Simulation summary

In₂Ga₂Se₃S (Fmm2) by r2SCAN -> cell length a 6.266 Å, b lattice parameter 11.38 Å, cell length c 11.44 Å, ρ 5.197 g/cm^3, ⟨dNN⟩ 2.558 Å
Nb₇Ge (I4/mmm), +1.5% uniaxial strain along [110] by r2SCAN -> cell length a 4.672 Å, cell length c 12.99 Å, ρ 8.471 g/cm^3, ⟨dNN⟩ 2.840 Å, shortest Ge–neighbor distance in the first coordination shell 2.855 Å, maximum distance from Ge to its first-shell neighbors 2.855 Å
Eu₃SnZnTe₅ (R3m) by PBEsol -> cell length a 4.399 Å, cell length c 54.51 Å, ρ 6.969 g/cm^3, ⟨dNN⟩ 3.097 Å, shortest Eu–neighbor distance in the first coordination shell 3.167 Å, maximum distance from Eu to its first-shell neighbors 3.201 Å
K₅AuBi₂ (R3̄m) by HSE06 -> cell length a 6.065 Å, cell length c 29.52 Å, ρ 4.292 g/cm^3, ⟨dNN⟩ 3.307 Å
C₂H₅O₃Re (P2₁/c), at 3 GPa by HSE06+D3 -> cell length a 6.115 Å, b lattice parameter 4.786 Å, cell length c 14.95 Å, ρ 4.173 g/cm^3, ⟨dNN⟩ 1.312 Å, shortest O–neighbor distance in the first coordination shell 1.703 Å [lab value: C2H5O3Re (P21/c): a = 6.421 Å (single crystal, 150 K, single-crystal X-ray diffraction, on the paper's own axes)]
Mg₂Hg₃Te₅ (I4̄m2), -0.8% biaxial strain in the (001) plane by HSE06 -> cell length a 4.590 Å, cell length c 32.75 Å, ρ 6.202 g/cm^3, ⟨dNN⟩ 2.809 Å, shortest Te–neighbor distance in the first coordination shell 2.792 Å, maximum distance from Te to its first-shell neighbors 2.841 Å
ZrPtSe3Te (Cm), at 0.5 GPa by r²SCAN+D3(BJ) -> cell length a 14.11 Å, b lattice parameter 3.743 Å, cell length c 6.267 Å, ρ 7.238 g/cm^3, ⟨dNN⟩ 2.580 Å, shortest Se–neighbor distance in the first coordination shell 2.530 Å
TiNbCu₄Al₂ (P4/mmm), +1% biaxial strain in the (001) plane by r2SCAN -> cell length a 2.871 Å, cell length c 26.74 Å, ρ 6.763 g/cm^3, ⟨dNN⟩ 2.580 Å, shortest Ti–neighbor distance in the first coordination shell 2.709 Å, maximum distance from Ti to its first-shell neighbors 2.871 Å
In₄AlP₄As (R3m) by HSE06 -> cell length a 4.137 Å, cell length c 50.77 Å, ρ 4.536 g/cm^3, ⟨dNN⟩ 2.504 Å, shortest In–neighbor distance in the first coordination shell 2.541 Å, maximum distance from In to its first-shell neighbors 2.628 Å
Sc₈Ge₄S (R3̄m), at 5 GPa by PBEsol -> cell length a 6.811 Å, cell length c 19.15 Å, ρ 4.418 g/cm^3, ⟨dNN⟩ 2.556 Å, mean distance d_avg of the 6 nearest atoms from the S site 2.439 Å
Ti₄Mn₃Rh (P4/mmm), -4.5% uniaxial strain along [110] by r2SCAN -> cell length a 2.960 Å, cell length c 12.13 Å, ρ 7.195 g/cm^3, ⟨dNN⟩ 2.493 Å, shortest Mn–neighbor distance in the first coordination shell 2.454 Å, maximum distance from Mn to its first-shell neighbors 2.646 Å
C₁₀H₆O₆ (C2/c), at 1 GPa by r²SCAN+D3(BJ) (remark: doubtful: two programs disagree under rVV10) -> cell length a 12.63 Å, b lattice parameter 6.526 Å, cell length c 9.946 Å, shortest H–neighbor distance in the first coordination shell 1.012 Å, volumetric change -5.814 % [lab value: C10H6O6 (C2/c): a = 13.226, b = 6.747, c = 10.358 Å (296 K, X-ray diffraction, on the paper's own axes)]
Hf₈NiPd (P4/mmm), -1% uniaxial strain along [110] by r2SCAN -> cell length a 3.164 Å, cell length c 19.98 Å, ρ 13.22 g/cm^3, ⟨dNN⟩ 2.912 Å, shortest Hf–neighbor distance in the first coordination shell 2.740 Å, maximum distance from Hf to its first-shell neighbors 3.608 Å
CoSi₂ (I4/mcm) by r2SCAN -> cell length a 5.436 Å, cell length c 4.802 Å, ρ 5.388 g/cm^3, ⟨dNN⟩ 2.373 Å, closest interatomic contact involving cobalt 2.373 Å [lab value: CoSi2 (cubic, Fm-3m): density = 4.95 g/cm³]
Fe₃Sn₂ (R3̄m), +1% uniaxial strain along [0001] by PBEsol -> cell length a 5.239 Å, cell length c 19.63 Å, ρ 8.645 g/cm^3, ⟨dNN⟩ 2.567 Å, shortest Sn–neighbor distance in the first coordination shell 2.624 Å, maximum distance from Sn to its first-shell neighbors 3.027 Å [lab value: unstrained Fe3Sn2 (rhombohedral, R-3m): a = 5.344, c = 19.845 Å]
LaAgSeSO8 (P3m1), -1.2% biaxial strain in the (0001) plane by HSE06 -> cell length a 5.310 Å, cell length c 7.764 Å, ρ 4.254 g/cm^3, ⟨dNN⟩ 1.709 Å, shortest S–neighbor distance in the first coordination shell 1.466 Å, maximum distance from S to its first-shell neighbors 1.479 Å
TiRhCoGe (R3m), -0.8% biaxial strain in the (0001) plane by PBEsol -> cell length a 4.173 Å, cell length c 10.34 Å, ρ 9.019 g/cm^3, ⟨dNN⟩ 2.556 Å, shortest Co–neighbor distance in the first coordination shell 2.552 Å, maximum distance from Co to its first-shell neighbors 2.605 Å
PtPd₂Au (P4/mmm), +3% biaxial strain in the (001) plane by r2SCAN -> cell length a 2.894 Å, cell length c 7.537 Å, ρ 15.91 g/cm^3, ⟨dNN⟩ 2.765 Å, shortest Pd–neighbor distance in the first coordination shell 2.747 Å, maximum distance from Pd to its first-shell neighbors 2.894 Å
Ti₄MnCu₃ (P4/mmm) by r2SCAN -> cell length a 3.021 Å, cell length c 12.29 Å, ρ 6.471 g/cm^3, ⟨dNN⟩ 2.612 Å
ZrB₁₂ (Fm3̄m), -1.2% biaxial strain in the (111) plane by r2SCAN -> cell length a 7.339 Å, ρ 3.714 g/cm^3, ⟨dNN⟩ 1.749 Å, shortest Zr–neighbor distance in the first coordination shell 2.715 Å, maximum distance from Zr to its first-shell neighbors 2.736 Å, lattice strain Δd/d0 of the (111) planes 0.229 % [lab value: unstrained ZrB12 (cubic, Fm-3m): a = 7.408 Å, density = 3.63 g/cm³ (from X-rays)]
β-Cr₂N by r2SCAN -> cell length a 4.763 Å, cell length c 4.383 Å, ρ 6.827 g/cm^3, ⟨dNN⟩ 1.914 Å, shortest Cr–neighbor distance in the first coordination shell 1.908 Å, maximum distance from Cr to its first-shell neighbors 1.936 Å [lab value: a = 4.805, c = 4.479 Å (hexagonal close-packed, N superlattice, N-rich end of homogeneity range), density = 6.51 g/cm³ (hexagonal, theoretical density)]
BaMgAg2V2O8 (P-3), -1.6% uniaxial strain along [0001] by HSE06 -> cell length a 5.542 Å, cell length c 7.147 Å, ρ 5.304 g/cm^3, ⟨dNN⟩ 1.904 Å, shortest Ag–neighbor distance in the first coordination shell 2.377 Å, maximum distance from Ag to its first-shell neighbors 2.401 Å
Ga₄BN₄As (R3m) by r²SCAN+rVV10 -> cell length a 3.012 Å, cell length c 47.94 Å, ρ 5.562 g/cm^3, ⟨dNN⟩ 1.869 Å, shortest B–neighbor distance in the first coordination shell 1.500 Å, maximum distance from B to its first-shell neighbors 1.500 Å
Ti2MoN3 (Immm) by r2SCAN -> cell length a 2.980 Å, b lattice parameter 4.262 Å, cell length c 9.168 Å, ρ 6.665 g/cm^3, ⟨dNN⟩ 2.103 Å, shortest N–neighbor distance in the first coordination shell 2.079 Å